{"formula": "AlBAs2", "sg": "P-4m2, #115", "case": "(001) in-plane biaxial strain of +1%", "xc": "r²SCAN", "volume [Å³/atom]": 18}
{"formula": "CaSrF2", "sg": "C2/m, #12", "xc": "optPBE-vdW", "volume [Å³/atom]": 23}
{"formula": "ScLaPt2Al2", "sg": "P-3m1, #164", "case": "at a pressure of 12 GPa", "xc": "vdW-DF3-opt1", "volume [Å³/atom]": 18}
{"formula": "W3Zn2CdAl6", "sg": "Fmmm, #69", "xc": "vdW-DF3-opt2", "volume [Å³/atom]": 15}
{"formula": "MgV4InN2", "sg": "P-6m2, #187", "xc": "r²SCAN+SOC", "volume [Å³/atom]": 13}
{"formula": "YZrZn2", "sg": "Fm-3m, #225", "xc": "r²SCAN+D3(BJ)-ATM", "volume [Å³/atom]": 20}
{"formula": "Ta3Ti2CN4", "sg": "P3m1, #156", "xc": "r²SCAN", "volume [Å³/atom]": 11}
{"formula": "Ga2Al2N3P", "sg": "P3m1", "case": "+0.8% biaxial strain in the (0001) plane", "xc": "vdW-DF2", "volume [Å³/atom]": 14}
{"formula": "Sr6ZrO8", "sg": "Fm-3m, #225", "xc": "r²SCAN", "volume [Å³/atom]": 17}
{"formula": "Zr3SeS", "sg": "Cmcm, #63", "xc": "r²SCAN", "volume [Å³/atom]": 21}
{"formula": "Hf3ZrSn2", "sg": "P-4m2, #115", "case": "(001) in-plane biaxial strain of -1.5%", "xc": "rev-vdW-DF2", "volume [Å³/atom]": 22}
{"formula": "InGa3N4", "sg": "Pm, #6", "xc": "GGA-PBEsol", "volume [Å³/atom]": 12}
{"formula": "Au2AgZn", "sg": "P4/mmm, #123", "case": "at a pressure of 4 GPa", "xc": "r²SCAN+SOC", "volume [Å³/atom]": 16}
{"formula": "V6Pd2CuAu", "sg": "Amm2, #38", "xc": "r²SCAN", "volume [Å³/atom]": 14}
{"formula": "Bi2S2ICl", "sg": "Pm", "xc": "LDA", "volume [Å³/atom]": 29}
{"formula": "KLiO", "sg": "F-43m", "xc": "SOGGA", "volume [Å³/atom]": 16}
{"formula": "CdHg2In3Sb3S3", "sg": "Cm", "xc": "AM05", "volume [Å³/atom]": 31}
{"formula": "Sr2CdI6", "sg": "P-31m, #162", "case": "at a pressure of 1.5 GPa", "xc": "vdW-DF-cx", "volume [Å³/atom]": 38}
{"formula": "carborundum", "sg": "P42/mnm, #136", "case": "(001) in-plane biaxial strain of +1.6%", "observed": "unstrained SiC (24-layer polytype, R3m): volume 10.37 Å³/atom (diffraction)", "xc": "SCAN", "volume [Å³/atom]": 11}
{"formula": "AlBiO3", "sg": "C2/m, #12", "xc": "MS1", "volume [Å³/atom]": 12}
{"formula": "TiO2-II", "sg": "Pbcn", "case": "-1.2% uniaxial strain along [010]", "observed": "unstrained TiO2 (P42/mnm): volume 10.41 Å³/atom (diffraction)", "xc": "GFN1-xTB (tight binding)", "volume [Å³/atom]": 9}
{"formula": "BaMgN12", "sg": "F222", "xc": "PBEsol+D3", "volume [Å³/atom]": 14}
{"formula": "indium orthotantalate", "sg": "F-43m, #216", "observed": "InTaO4 (P2/c): volume 11.98 Å³/atom (diffraction)", "xc": "SevenNet-0 (machine-learned potential)", "volume [Å³/atom]": 30}
{"formula": "C2Cl4S2", "sg": "P21/c, #14", "xc": "r²SCAN+D3(BJ)", "volume [Å³/atom]": 22}